DFT results

| Compound | Space group | Functional | Enthalpy of formation [eV per atom] | experimental value |
|---|---|---|---|---|
| Li-Ni-In compound Li$_{3}$Ni$_{3}$In$_{2}$ | I$\bar{4}$2d | DFT (r2SCAN) | -0.15 | - |
| RbZn$_{4}$SiSb$_{2}$ | P4/mmm | r2SCAN+rVV10 | -0.16 | - |
| PrThSbTe | F-43m | r2SCAN+rVV10 | -1.24 | - |
| copper tantalum sulfide (Cu$_{2}$Ta$_{3}$S$_{6}$) | Cm | DFT-PBE | -0.91 | - |
| cesium sodium europium bromide (Cs$_{2}$NaEuBr$_{6}$) | Fm$\bar{3}$m | r2SCAN+rVV10 | -1.96 | - |
| Ti3Al | P63/mmc | DFT-PBE | -0.28 | formation enthalpy -101.2 kJ/mol (from fcc Al and alpha-Ti) |
| Cs4Bi5Se10 | C2/m | r2SCAN+rVV10 | -0.80 | - |
| LaPt2Ge2 | P21/c | DFT (r2SCAN) | -1.04 | - |
| MgNiO2 | P4/mmm | r2SCAN+U+rVV10 | -2.16 | - |
| IrTe$_{2}$Br | Pmma | r2SCAN+rVV10 | -0.27 | - |
| Y2SnS4 | Fd-3m | DFT (r2SCAN) | -1.79 | - |
| calcium lanthanum silicide (CaLaSi) | I4/mmm | DFT (r2SCAN) | -0.56 | - |
| Mn-Ni-Cu compound MnNi$_{2}$Cu | I4/mmm | DFT-PBE | -0.04 | - |
| Cs-Sn-Bi compound Cs$_{2}$SnBi$_{2}$ | P4$_{2}$/mcm | hybrid DFT (HSE06) | -0.34 | - |
| spinel nickel ferrite | - | r2SCAN+U | -1.47 | formation enthalpy -258.1 kcal/mol, or -1.599 eV/atom (trevorite) |
| titanium tantalum nitride (Ti$_{4}$Ta$_{3}$N$_{7}$) | R3 | DFT (r2SCAN) | -1.57 | - |
| lithium copper oxide (LiCu$_{2}$O$_{2}$) | Cmcm | DFT (r2SCAN) | -1.10 | LiCu2O2 (Pnma): formation enthalpy -555.8 kJ/mol (powder, 298 K, HCl solution calorimetry at room temperature) |
| Sc-Ti-Fe compound ScTiFe$_{4}$ | F$\bar{4}$3m | DFT (r2SCAN) | -0.21 | - |
| potassium cadmium antimonide (K$_{11}$Cd$_{2}$Sb$_{5}$) | P$\bar{1}$ | r2SCAN+rVV10 | -0.57 | - |
| CsKO | F-43m | r2SCAN+rVV10 | -1.14 | - |
| thallium(I) nitrate (TlNO$_{3}$) | P3$_{1}$ | DFT (r2SCAN) | -0.59 | TlNO3 (Pnma): formation enthalpy -58.2 kcal/mol (298 K) |
| calcium mercury silicide (Ca$_{2}$HgSi) | Fm$\bar{3}$m | DFT (r2SCAN) | -0.53 | - |
| ordered KMg$_{0.5}$Cd$_{0.5}$Br$_{3}$ | Pmn2$_{1}$ | DFT (r2SCAN) | -1.64 | - |
| sodium barium oxide (NaBa$_{2}$O) | Cmme | hybrid DFT (HSE06) | -1.36 | - |